DFT results

r2SCAN predicts that NiRhSe4 (P21/c) has a shear modulus of 54 GPa and a Young's modulus of 135 GPa.

r²SCAN+rVV10 predicts that monoclinic CrFe3As3 (Cm, No. 8) has a volume of 15.0 Å³ per atom.

HSE06 predicts that trigonal Fe2InIrO6 (P-3m1, No. 164) has a calculated band gap of 1.26 eV.

r2SCAN gives orthorhombic Zr5FeAu2 (Fmmm, No. 69) an energy of formation of -0.27 eV per atom.

r²SCAN+rVV10 gives V3Tc3MnRu (R-3m) a volume of 13.4 Å³ per atom.

r²SCAN+rVV10 gives 2H-molybdenum diselenide a net moment of 0.00 μB per atom.

HSE06 predicts that monoclinic SrCaScRuO6 (P21, No. 4) has a calculated band gap of 2.18 eV.

r²SCAN, Reuss's bound at 300 K gives B1 magnesium selenide a Reuss bulk modulus at 300 K by r2SCAN of 62.4 GPa. When it is measured, the bulk modulus is 62.8 GPa (powder, energy-dispersive X-ray diffraction under pressure).

r2SCAN predicts that the (110) surface plane of triclinic Be6In5Al7Si6N24 (P1, No. 1) (remark: may be polar) has a surface energy of 1.95 J/m².

r2SCAN predicts that the (201) surface of Hf8N5 (P-4m2) has a surface energy of 2.20 J/m².

r2SCAN predicts that orthorhombic thulium sesquisulfide (Pnma, No. 62) has a density of 7.00 g/cm³ and an energy above competing phases of 29 meV/atom. Experiment gives it a density of 6.83 g/cm³ (III, Sb2S3 type, single crystal, directly measured density).

r²SCAN+rVV10 predicts that orthorhombic Zn4SnO5 (Pca21, No. 29) has a calculated least direct gap of 0.87 eV.

HSE06 gives trigonal NaBaAsO4 (P3m1, No. 156) an energy of formation of -2.12 eV per atom.

r2SCAN predicts that tetragonal Co2PdZn2 (P4/nmm, No. 129) has a shear modulus of 58 GPa and a Young's modulus of 154 GPa.

r²SCAN+rVV10 gives monoclinic Mg3BiAs2P (C2/m, No. 12) an energy of formation of -0.43 eV per atom.

r2SCAN predicts that orthorhombic lithium manganate(V) (Pmn21, No. 31) has an energy of formation of -2.07 eV per atom.